Zn2SO [P-4m2]; PBEsol+D3; bulk elastic modulus 97 GPa
TiVSi4 [F222]; SevenNet-0 (machine-learned potential); bulk elastic modulus 167 GPa
monoclinic Sb4S3Te3 [Cm, No. 8]; PET-OMat-S+D3(BJ) (machine-learned potential); bulk elastic modulus 29 GPa
alpha′-CoFe; optB88-vdW; bulk elastic modulus 177 GPa; vs experiment: bulk modulus = 188 GPa (300 K)
monoclinic CuAgCs2O2 [C2/m, No. 12]; MACE-MPA-0 (machine-learned potential); bulk elastic modulus 18 GPa
triclinic SnZr2SiO8 [P-1, No. 2]; DFT (PBEsol); bulk elastic modulus 214 GPa
monoclinic NiMnCu2As2 [P21/m, No. 11]; MACE-MPA-0 (machine-learned potential); bulk elastic modulus 70 GPa
Li6Cl4IBr [Cmmm]; DFT-LDA; bulk elastic modulus 34 GPa
Mg4Ag3Au [Im-3m]; DFT (PBEsol); bulk elastic modulus 78 GPa
rhombohedral SnZn2GeS6 [R3, No. 146]; PET-MAD-S 1.6+D3(BJ) (machine-learned potential); bulk elastic modulus 91 GPa
rhombohedral Nb2LiNaO6 [R3, No. 146]; PET-OMat-S (machine-learned potential); bulk elastic modulus 74 GPa
AuCu2AsS4 [P-42m]; PET-OMat-S (machine-learned potential); bulk elastic modulus 70 GPa